At the r2SCAN level, Sr3GeO5 [I4cm] shows an εs of 21.2.

At the r²SCAN and HSE06 level, AlMnNd3S7 [P63] shows an εs of 16.4.

At the r²SCAN and r²SCAN+rVV10 level, Zn2TeSe [I-42d] shows an εs of 10.0.

According to r2SCAN, KZnBr3·2H2O [P21/c] has an εs of 6.7.

At the r2SCAN level, Ni2TiMgSb2 [I-42d] shows an εs of 25.8.

According to r²SCAN and r²SCAN+rVV10, LaSr3P3 [P213] has an εs of 23.1.

At the r2SCAN level, LiSbS2 [R-3] shows an εs of 21.7.

According to r²SCAN and r²SCAN+rVV10, Ag2CdSnS4 [I-42m] has an εs of 9.8.

At the r²SCAN+U+rVV10 and HSE06 level, manganous bromide [P-3m1] shows an εs of 7.2.

According to r²SCAN and HSE06, copper silicofluoride [P-1] has an εs of 5.3.

At the r2SCAN level, BiSr3NaO6 [R-3c] shows an εs of 13.3.

At the r2SCAN level, stillwellite-type PrGeBO5 [P31] shows an εs of 10.4.

According to r²SCAN and r²SCAN+rVV10, AuLiI4 [P21/c] has an εs of 11.6.

Experiment gives Fe2SiO4 (Pnma) a static permittivity of 8.8 (along c, two-terminal capacitance at 1 MHz). At the r²SCAN+U and HSE06 level, Fe2SiO4 [R-3] shows an εs of 10.1.

According to r2SCAN, Ag2K2GeS4 [Fddd] has an εs of 11.1.

At the r²SCAN and r²SCAN+rVV10 level, NH4NaPO3F·H2O [Pc] shows an εs of 5.2.